DFT results

B6N5P in Cm (+1% biaxial strain in the (010) plane) was studied in GFN1-xTB (tight binding), where its average electron effective mass equals 1.73 m0.

rhombohedral barium metatitanate (-2.4% equibiaxial strain in (0001)) was studied in vdW-DF-cx, where its V/N equals 12.3 A^3/atom. Experimentally, unstrained BaTiO3 (R3m) has a volume of 12.83 Å³/atom (diffraction).

Within PBE, CuNi in P-6m2 is found to have a formation energy from the elements of 0.03 eV per atom.

Within LDA, TiVGe2Si2 in F222 (+1.6% uniaxial strain along [100], other dimensions held) is found to have a density of states within about 0.2 eV of the Fermi energy of 0.382 states/eV per atom.

Within PET-OMat-S (machine-learned potential), B31 nickel monosilicide is found to have a formation energy from the elements of -0.48 eV per atom. Measurements on it find a formation enthalpy of -20.6 kcal/mol, or -0.447 eV/atom (298 K).

Within PBE, TiGe2O6 in C2 (-2% biaxial strain in the (010) plane) is found to have an average electron effective mass of 1.33 m0.

Within r2SCANh, Pb2HfTiO6 in Pmm2 is found to have a theoretical minimum direct band gap of 3.529 eV.

NbV4N5 in R-3m was studied in PBEsol, where its theoretical bandgap equals 0.00 eV.

Within r²SCAN, Cd4CaBaSb4 in P2/m is found to have a formation energy from the elements of -0.63 eV per atom.

AgLi7O4 in P-43m was studied in PBEsol, where its direction-averaged hole mass mh (harmonic mean) equals 1.681 m0.

Within CHGNet 0.3.0 (machine-learned potential), SnGeSe2 in R-3m is found to have a V/N of 25.1 A^3/atom.

GaBN2 in P-62m (at 0.5 GPa) was studied in r2SCAN+rVV10, where its lattice parameter a equals 4.925 Å, its cell parameter along the c axis equals 6.343 Å, its theoretical density equals 4.058 g/cm^3, its mean nearest-neighbor separation equals 1.558 Å, its shortest Ga–neighbor distance in the first coordination shell equals 1.771 Å and its distance from gallium to the furthest atom in its first coordination sphere equals 1.912 Å.

hafnium zirconate in Cmmm (+3% uniaxial deformation along [001], cell otherwise fixed) was studied in WC, where its theoretical minimum direct band gap equals 3.472 eV.

Within PBEsol, ReNbGe2Si2 in Cm is found to have a shortest Ge–neighbor distance in the first coordination shell of 2.648 Å and a distance from germanium to the furthest atom in its first coordination sphere of 2.715 Å.

Within PBE+D3(BJ), ReW3Se2Te6 in Pm is found to have a density of states within about 0.4 eV of the Fermi energy of 0.349 states/eV per atom.

Within PET-OMat-S (machine-learned potential), MoSi3C4 in P3m1 is found to have an incompressibility of 208 GPa.

Within PBEsol, Ni3CuAl4 in P4/mmm is found to have a formation energy from the elements of -0.58 eV per atom.

Nb2W2SSe7 in P3m1 (at 4 GPa) was studied in PBE+D3(BJ), where its lattice parameter a equals 3.284 Å, its cell parameter along the c axis equals 24.32 Å, its theoretical density equals 8.323 g/cm^3, its mean nearest-neighbor separation equals 2.526 Å, its shortest Se–neighbor distance in the first coordination shell equals 2.526 Å and its distance from selenium to the furthest atom in its first coordination sphere equals 2.561 Å.

Within HSE06@PBE, In3P2As in Cm (ordered, space group Cm, 50% unlike pairs) is found to have a theoretical minimum direct band gap of 0.927 eV.

Within PBEsol, TiTa5C3Si3 in Cm (-0.75% equibiaxial strain in (001)) is found to have a density of states within about 0.4 eV of the Fermi energy of 0.423 states/eV per atom, an E(ε) − E(0) of 1.559 meV/atom and an avg. in-plane stress (+ = tension) of -2.438 GPa.

Within PBEsol, an ultrathin sheet of SnSb2S2Te2 (in-plane εxx = εyy = -1%) is found to have a theoretical minimum direct band gap of 0.522 eV.

Within r²SCAN, tungsten monocarbide in R3m (remark: doubtful: it includes the strain energy of another functional's geometry) is found to have a formation energy from the elements of 0.02 eV per atom. As measured, WC (P-6m2) has a formation enthalpy of -38.09 kJ/mol, or -0.1974 eV/atom (298 K).

beta-cristobalite silicon(IV) oxide in Fd-3m was studied in CHGNet 0.3.0+D3(BJ) (machine-learned potential), where its V/N equals 17.2 A^3/atom. As measured, it has a volume of 15.04 Å³/atom (diffraction).

Within PBE+U, Mn3Tl2O7 in P-1 is found to have a V/N of 15.1 A^3/atom.